First-principles data

Task: estimate the HSE06@PBE result for GaBPSb [P3m1, No. 156] (biaxial ε∥ = -1.6%, (10-10) plane).
Answer: calculated VBM–CBM gap 1.0 eV

Q: What does GFN1-xTB (tight binding) give for tungsten molybdenum rhenium sulfide (W2MoReS8) [P-6m2, No. 187] (under 1 GPa) (remark: doubtful: it relaxed to a cell whose proportions differ from the given one's by over 8%)?
A: The near-Fermi-level density of states (DOS, window half-width ≈ 0.4 eV) is 0.239 states/eV per atom.

Q: What does DFT-PBEsol give for gallium aluminum oxide (GaAlO3) [Cm, No. 8] (biaxial ε∥ = +2.25%, (001) plane)?
A: The lattice parameter along the a axis is 12.31 Å, the cell length b is 3.051 Å, the lattice parameter c is 5.677 Å, the ρ is 4.652 g/cm3, the mean nearest-neighbour (NN) spacing is 1.839 Å and the shortest Al–X distance (X in the first shell) is 1.780 Å.

Q: What does DFT-PBEsol give for SrPCl [I4mm, No. 107]?
A: The lattice parameter along the a axis is 4.181 Å, the lattice parameter c is 9.709 Å, the ρ is 3.014 g/cm3 and the mean nearest-neighbour (NN) spacing is 2.506 Å.

Q: What does DFT-r2SCAN give for lanthanum iron aluminum oxide (La2FeAlO6) [P4/mmm, No. 123] (remark: doubtful)?
A: The magnetization M is 0.5 μ_B/atom.

Task: estimate the RPBE result for scandium yttrium aluminum oxide (Sc2YAlO6) [R3, No. 146].
Answer: calculated minimum vertical band gap 4.417 eV

Q: What does DFT-r2SCAN give for calcium lanthanum silver germanide (CaLaAg4Ge4) [C2/m, No. 12] (in the unit cell of CaLaCu4Ge4)?
A: The near-Fermi-level density of states (DOS, window half-width ≈ 0.2 eV) is 0.266 states/eV per atom.

In the lab, RbBrF6 (R-3) shows a highest zone-centre phonon of 564 cm⁻¹ (powder, Raman spectroscopy at room temperature).
Task: estimate the DFT-PBEsol result for RbBrF6 [R-3] (remark: without LO-TO splitting).
Answer: maximum zone-center phonon frequency (no LO-TO splitting) 554 cm^-1

Q: What does PET-OMAD-S+D3(BJ) (machine-learned potential) give for 2H-GaSb (biaxial ε∥ = +0.5%, (0001) plane)?
A: The mean atomic volume is 28 Å³ per atom.

Q: What does DFT (LDA) give for TiZnGa2 intermetallic [P4/mmm, No. 123] (+1.5% [001] uniaxial strain)?
A: The calculated VBM–CBM gap is 0.0 eV.

Q: What does PBE+U give for titanium ruthenium iron oxide (TiRuFe2O6) [R3, No. 146]?
A: The highest spin magnetic moment among all atomic sites is 4.046 μB.

Task: estimate the rev-vdW-DF2 result for B33 ZrCu (biaxial ε∥ = -3%, (100) plane).
Answer: mean atomic volume 17 Å³ per atom

Task: estimate the r2SCAN+rVV10 result for tungsten chromium boride (WCrB8) [C2/m, No. 12] (biaxial ε∥ = +2.4%, (010) plane).
Answer: near-Fermi-level density of states (DOS, window half-width ≈ 0.2 eV) 0.096 states/eV per atom

Experimentally, unstrained ZnSe (F-43m) has a static permittivity of 9.2 (300 K).
Q: What does DFT-PBEsol give for hexagonal ZnSe (biaxial ε∥ = -1.5%, (0001) plane) (remark: doubtful)?
A: The static k value is 10.

Task: estimate the DFT (LDA) result for HfVSe4 [P4/mmm].
Answer: magnetization M 0.3 μ_B/atom

Measurements on H4ScNF4 (phase not stated) find a formation enthalpy of -2163 kJ/mol (298 K).
Task: estimate the PBE+D3(BJ) result for H4ScNF4 [I4/mcm, No. 140].
Answer: formation energy -2.1 eV/atom

Q: What does optB88-vdW give for tantalum rhenium sulfide (TaReS4) [P-6m2, No. 187]?
A: The C33 is 73.06 GPa, the C44 is 12.90 GPa and the Poisson's ratio νH in the Hill approximation is 0.310.

Q: What does PET-OMat-S (machine-learned potential) give for tantalum vanadium nitride (TaVN2) [P3m1, No. 156]?
A: The mean atomic volume is 12 Å³ per atom.

Task: estimate the DFT-PBE result for AlTlPAs [Pmn2_1, No. 31].
Answer: formation energy -0.2 eV/atom

Task: estimate the HSEsol result for a sheet of YSnSbS4 (on the lattice of ScSnSbS4) (remark: doubtful).
Answer: electron affinity (EA) 4.3 eV

Q: What does MS2 give for sodium antimonide (NaSb2) [Fd-3m, No. 227] (remark: doubtful)?
A: The near-Fermi-level density of states (DOS, window half-width ≈ 0.2 eV) is 0.340 states/eV per atom.

In the lab, unstrained SiC (51-layer polytype, R3m) shows a volume of 10.34 Å³/atom (diffraction).
Task: estimate the DFT-PBEsol result for 51R-SiC [R3m] (+1.5% uniaxial strain along [0001]).
Answer: mean atomic volume 10 Å³ per atom

Task: estimate the DFT-PBE result for LiMg14Ti intermetallic [Amm2, No. 38].
Answer: calculated VBM–CBM gap 0.0 eV

Task: estimate the DFT-r2SCAN result for Pt4SiGe3 [Pm, No. 6] (biaxial ε∥ = +2%, (001) plane).
Answer: longest center-to-vertex distance in the Pt coordination polyhedron 3.083 Å and (001) out-of-plane strain -2.013 %

Task: estimate the SevenNet-l3i5 (machine-learned potential) result for magnesium manganese telluride (MgMnTe2) [Cm, No. 8].
Answer: formation energy -0.5 eV/atom

Task: estimate the SevenNet-0 (machine-learned potential) result for magnesium hafnium oxide (MgHfO3) [Cmce, No. 64].
Answer: mean atomic volume 12 Å³ per atom

Task: estimate the DFT-PBE result for praseodymium iron boride (Pr2FeB2) [Pnma, No. 62].
Answer: formation energy 0.0 eV/atom

Q: What does vdW-DF-C09 give for TiTa2NbCo8 intermetallic [P3m1, No. 156] (remark: doubtful: it includes the strain energy of another functional's geometry)?
A: The formation energy is -0.3 eV/atom.

Task: estimate the DFT-PBE result for Ga4AlPSb4 [Cm] (remark: doubtful: the gap is so narrow that the bands may be crossed or inverted).
Answer: calculated VBM–CBM gap 0.0 eV

Q: What does GFN1-xTB (tight binding) give for tantalum ruthenium oxide (TaRu3O8) [Cmmm, No. 65] (remark: doubtful: it relaxed to a cell whose proportions differ from the given one's by over 8%; without LO-TO splitting)?
A: The maximum zone-center phonon frequency (no LO-TO splitting) is 617 cm^-1.

Task: estimate the DFT-PBE result for CuGaSiO4 [Cc] (remark: doubtful).
Answer: hole effective mass (harmonic mean over directions) 3.428 m_e

Task: estimate the DFT-PBE result for tantalum nickel silicide (Ta3NiSi4) [Pm, No. 6].
Answer: mean atomic volume 15 Å³ per atom